[r2SCAN+D3(BJ)] SnTiTe4 (space group No. 10): volume = 30.2 Å³ per atom
[optB88-vdW] NaLuPo2 (space group No. 166) (remark: without LO-TO splitting): highest optical phonon frequency at Γ = 148 1/cm
[HISS] Cu3Ag (space group No. 187): DOS near E_F (about ±0.2 eV) = 0.226 states/eV per atom, average band velocity magnitude at E_F = 13.73 10⁵ m/s, arithmetic mean of the Voigt and Reuss shear moduli = 36.19 GPa, isotropic Young's modulus in the Voigt–Reuss–Hill (VRH) scheme = 97.81 GPa, stiffness matrix element C11 = 169.8 GPa, stiffness matrix element C12 = 97.23 GPa
[TASK] tetragonal Heusler Rh2FeSb: DOS near E_F (about ±0.2 eV) = 0.559 states/eV per atom, average band velocity magnitude at E_F = 3.982 10⁵ m/s, spin polarization around the Fermi energy = -50.36 %, maximum spin magnetic moment on a single atom = 3.376 μB
[LDA] lithium zinc nitride (space group No. 216): volume = 9.2 Å³ per atom [lab value: volume = 9.67 Å³/atom (diffraction)]
[HSE06] Ga4AlP4As (space group No. 119): lowest optical phonon frequency at Γ (imaginary shown as negative) = 74.67 1/cm
[r2SCAN] HfAuZn2 (space group No. 216), fixed HfPdZn2 cell: DOS near E_F (about ±0.2 eV) = 0.296 states/eV per atom, average band velocity magnitude at E_F = 7.702 10⁵ m/s, direction-averaged ω_p = 5.697 eV, direction-averaged ρλ = 12.83 10⁻¹⁶ Ω m²
[MACE-MPA-0 (machine-learned potential)] Y2NiZnC (space group P4/mmm): stiffness matrix element C44 = 33.23 GPa, Poisson's ratio (Voigt–Reuss–Hill average) = 0.292, longitudinal sound speed in the polycrystalline material = 4.882 km/s, polycrystalline transverse sound velocity = 2.647 km/s, Debye temperature from elastic wave velocities = 334.3 K
[PET-OMAD-S (machine-learned potential)] B5Al3P5As3 (space group P3m1): arithmetic mean of the Voigt and Reuss shear moduli = 64.11 GPa, isotropic Young's modulus in the Voigt–Reuss–Hill (VRH) scheme = 160.8 GPa, stiffness matrix element C11 = 185.6 GPa, stiffness matrix element C12 = 58.85 GPa, stiffness matrix element C13 = 53.47 GPa, stiffness matrix element C33 = 296.6 GPa
[r2SCAN] ordered Ba0.5Sr1.5Zn (space group No. 99): volume = 38.9 Å³ per atom
[PET-MAD-S 1.6 (machine-learned potential)] LiVSe3 (space group No. 8) (remark: without LO-TO splitting): highest optical phonon frequency at Γ = 424 1/cm
[LAK] Sc2AsSe (space group No. 166): volume = 21.2 Å³ per atom